DFT-LDA run on CrO3 (space group Ama2), neutral O vacancy (site 2 of 3), 32-site supercell, μ_O at the O-rich limit (remark: doubtful: it includes the strain energy of another functional's geometry) finished: ΔE_f = 1.36 eV
DFT-LDA run on Cd2InGa3O8 (space group R-3m), Cl substituting for O (next to 1 Cd and 3 Ga), 1 in 16 (remark: doubtful: it includes the strain energy of another functional's geometry) finished: substitution energy = 2.58 eV
GGA-PBEsol run on chalcopyrite AgInS2, (110) surface, 6.2 Å thin film finished: mean NN distance = 2.426 Å, height difference between the highest and lowest nuclei in the film = 4.755 Å, shortest nearest-neighbor distance = 2.377 Å
GGA-PBE run on Ga4Al2As5Sb (space group P3m1), neutral As self-interstitial, 36-atom supercell (remark: doubtful) finished: total magnetization of the cell = 0.125 Bohr magnetons, max. atomic spin moment m_s = 0.026 Bohr magnetons
PBE+D3(BJ) run on Bi2Te2Se (space group R-3m) finished: length of lattice vector a = 4.289 Å, c-axis lattice parameter = 29.69 Å, density = 7.919 g cm⁻³, mean NN distance = 3.053 Å, average interlayer spacing = 9.898 Å [experimental value: a = 4.284, c = 29.669 Å (X-ray diffraction), density 8.08 g/cm³ (kawazulite, calculated from X-ray cell)]
HSE06@PBE run on wurtzite AlN, (10-10) surface, 16.3 Å thin film finished: EA = 2.59 eV [experimental value: AlN (P63mc): electron affinity 1.9 eV]
MACE-MPA-0 (machine-learned potential) run on Cd4Te3Se (space group P-43m) finished: formation energy from the elements = -0.52 eV atom⁻¹
r²SCAN+rVV10 run on In2O3 (space group Pbca), neutral In vacancy (site 1 of 2), 40-atom supercell finished: total magnetization of the cell = 3 Bohr magnetons, max. atomic spin moment m_s = 0.777 Bohr magnetons
PW91 run on lonsdaleite Si, (11-20) surface, H-capped slab of thickness 11.4 Å finished: VBM depth below vacuum = 4.78 eV
HSE06@PBE run on TlInS2-II, (11-20) surface, 5.8 Å thin film finished: VBM depth below vacuum = 5.31 eV
r²SCAN+D3(BJ) run on Hf2SSe3 (space group P-3m1) finished: calculated energy band gap = 0.87 eV [experimental value: Hf2SSe3 (alloy, P-3m1): band gap 1.35 eV (300 K, optical absorption edge)]
r²SCAN run on InGa4N5 (space group I-4), C substituting for N (next to 4 Ga), 1 in 15 finished: substitution energy = 3.57 eV
GGA-PBEsol run on RuAl2 (space group I4/mmm), neutral Ru-on-Al antisite, under -0.5% of biaxial strain in the (001) plane, 27-atom cell finished: mean outward displacement of first-shell atoms from the defect site = -0.009 Å, max. displacement of host atoms = 0.288 Å
DFT-LDA run on WMo2 (space group Fmmm), (010) surface, 8.9 Å film (remark: doubtful: it includes the strain energy of another functional's geometry) finished: surface energy per unit area = 3.35 J/m²
GGA-PBEsol run on NaSb (space group P21/c), (001) surface, 11.2 Å film finished: calculated direct band gap = 0.889 eV [experimental value: bulk NaSb (monoclinic, P21/c): band gap 0.8 eV (approximate)]
DFT-LDA run on ScGaO3 (space group C2/m), (001) surface, 17.6 Å thin film finished: VBM depth below vacuum = 6.93 eV